Computed values

compound; space group; case; method; remark; net spin moment [Bohr magnetons per atom]; experiment
Cu4P6N12O; I-43m; -; DFT (PBEsol); -; 0.17; -
Ni5Co5Fe2; C2/m; +0.5% biaxial strain in the (010) plane; HSE06 hybrid DFT; -; 1.65; -
Ru5MnSi4; P4/mmm; -; r2SCAN meta-GGA; not the ground state; 0.38; -
ilmenite NiTiO3; R-3; -; PBEsol+SOC; not the ground state; 0.40; saturation moment per atom = 0.446 μB (in a saturating field, 1.5 K, pulsed-field magnetisation)
MoWFe2As4; Pm; -; HISS; -; 0.67; -
NiCo2RuGe2; P3m1; on the lattice of RuCo2NiSi2; r2SCAN meta-GGA; -; 0.35; -
MnNi5Zn6; Immm; -; BLYP; -; 0.27; -
Cu4Ni2SiGeO10; Cm; +0.75% uniaxial strain along [001]; DFT (PBEsol); doubtful: two programs disagree under PBEsol; 0.23; -
VOF (vanadium(III) oxyfluoride); P4_12_12; -; HSE06 hybrid DFT; -; 0.67; -
CoMn2Ge; P4/mmm; +1.5% biaxial strain in the (001) plane; PBEsol+SOC; -; 1.32; unstrained CoMn2Ge (F-43m): saturation moment per atom = 0.7475 μB (polycrystal, 5 K, SQUID)
PtVNb2; P4_2/mmc; spins ferromagnetic; optB86b-vdW; -; 0.08; -
TiCr2AlC2 (chromium titanium aluminum carbide); P6_3/mmc; +2% uniaxial strain along [0001]; TASK; -; 0.63; -
Ba3NiO4; R-3c; -1% uniaxial strain along [0001]; HSE06 hybrid DFT; -; 0.25; -
Ga4Mn; Im-3m; -; TM; -; 0.00; -
MnLaSi2; Cmcm; -; DFT (PBEsol); -; 0.46; net moment = 0.45 μB/atom (extrapolated to infinite field, at 4.2 K, by magnetic measurements, on a polycrystal)
Ba2Fe2O5 (dibarium ferrite); P4/mmm; -; r2SCAN meta-GGA; not the ground state; 1.05; -
Hf3ZrFe8; R3m; -; DFT (PBEsol); -; 1.00; -
Pt4Pd2Co; R3m; -; r2SCAN meta-GGA; -; 0.49; -
Ni2VGe; I4/mmm; -; r2SCAN meta-GGA; -; 0.33; -
Fe2TiScC; P4/mmm; on the lattice of ScMnFe2C; DFT-LDA; -; 0.00; -
C4H10Br2CuN10; P-1; -; HSEsol; -; 0.04; -
BiVF6; Fm-3m; -; TPSS; -; 0.25; -
Co8HfMg3; P3m1; -; rev-vdW-DF2; -; 0.67; -
VRbBr3; P6_3/mmc; -; r2SCAN meta-GGA; -; 0.60; -